HSE06@PBE run on LiAlTe2 (I-42d), on the lattice of LiGaTe2 finished: calculated smallest direct gap = 2.972 eV
GGA-PBEsol run on BaTl2Se2O8 (#166), [0001], [11-20] shear strain component = +5.4% finished: calculated smallest direct gap = 3.751 eV
HSE run on MgCdZn2S4 (#160), biaxially strained by +1.5% in the (0001) plane, cell otherwise fixed finished: calculated smallest direct gap = 2.737 eV
HSE run on Ga8N7Sb (#121) (remark: doubtful) finished: calculated smallest direct gap = 0.369 eV
GGA-PBEsol run on Zr2S3Se, sheet finished: calculated smallest direct gap = 0.736 eV
TASK run on GaBN2 (#187), at p = 3 GPa finished: calculated smallest direct gap = 2.818 eV
MS1 run on SrBi2O6 (P-31m) finished: calculated smallest direct gap = 1.756 eV
DD-r2SCANH run on BaTa2O6 (C2/m) finished: calculated smallest direct gap = 6.817 eV; vs experiment: BaTa2O6 (tetragonal, P4/mbm): band gap 3.8 eV
HSE run on NaCl (#160), (11-20) plane strained biaxially by -3% finished: calculated smallest direct gap = 6.165 eV; vs experiment: unstrained NaCl (Fm-3m): band gap 9.0 eV
GW (G0W0 from r2SCAN) run on Bi6S2Te7 (#12), (100) plane strained biaxially by -1.5% finished: calculated smallest direct gap = 0.728 eV
LDA run on Ruddlesden-Popper Ba2SnO4 (#139) finished: calculated smallest direct gap = 3.294 eV
HSE run on Ba3ZrTi2O9 (Amm2), at 6 GPa finished: calculated smallest direct gap = 3.695 eV
rev-vdW-DF2 run on GeAsSe (#52) finished: calculated smallest direct gap = 1.218 eV
HSE06+D3(BJ) run on C22H12N2O2S (#2), at p = 4 GPa finished: calculated smallest direct gap = 1.227 eV, hole mass (harmonic mean over directions) = 2.478 m_e
HSE06+D3(BJ) run on C2H6N10S2 (#2), at p = 1.5 GPa finished: calculated smallest direct gap = 3.370 eV
HSE run on ordered Ga0.4Al0.6P (#8), uniaxial strain ε = +1.5% along [100] finished: calculated smallest direct gap = 2.699 eV, median energy of the optical transitions = 5.508 eV
PBE0 run on Cs3RbOI2 (#71) finished: calculated smallest direct gap = 2.687 eV
DD-r2SCANH run on MgGa2Se2S2 (C2), on the lattice of MgAl2Se2S2 finished: calculated smallest direct gap = 3.109 eV
GW (G0W0 from HSE06) run on Pb5S2Se2Te (#12), uniaxial strain ε = -2.25% along [010] finished: calculated smallest direct gap = 0.739 eV
r2SCAN+D3(BJ)-ATM run on C6H11NSe5 (#1), at p = 6 GPa finished: calculated smallest direct gap = 1.348 eV
GGA-PBEsol run on PbHgZnSe3 (#156) finished: calculated smallest direct gap = 0.717 eV
GGA-PBEsol run on As2TeO6 (#41) finished: calculated smallest direct gap = 0.622 eV
HSE06+D3 run on Hf2ZrSn2Se10 (#164), (0001) plane strained biaxially by +2% finished: calculated smallest direct gap = 1.808 eV, energy relative to the unstrained cell = 8.394 meV/atom, mean in-plane stress, positive in tension = 2.530 GPa
rev-vdW-DF2 run on MgGeO3 (P21/m), +3% uniaxial strain along [010], other dimensions held finished: calculated smallest direct gap = 2.911 eV; vs experiment: unstrained MgGeO3 (Pbca): optical gap 5.68 eV (polycrystal, 295 K, diffuse reflectance)